crystal & symmetry & case & functional & remark & result & experimental value \\
\hline
theta-TaN & P-6m2 & -1.5% biaxial strain in the (0001) plane & DFT-PBE & without LO-TO splitting & highest phonon wavenumber at q = 0 (without LO–TO splitting) 545 cm-1 & - \\
Ir$_{2}$B$_{3}$ & C2/m & -1.5% uniaxial strain along [001] & DFT (r2SCAN) & - & distance from boron to the furthest atom in its first coordination sphere 2.281 Å; average Poisson strain 0.551 % & - \\
InGa3O6 & R3 & -0.8% biaxial strain in the (0001) plane & PBE0@PBE & - & calculated E$_{gap}$ 4.6 eV & (In0.25Ga0.75)2O3 (alloy): band gap 4.55 eV (film) \\
FeTa$_{2}$O$_{6}$ & P4$_{2}$/mnm & spins alternating (001) planes & DFT (r2SCAN) & - & volume per atom 12 Å3/atom & FeTa2O6 (P42/mnm): volume 11.58 Å³/atom (diffraction) \\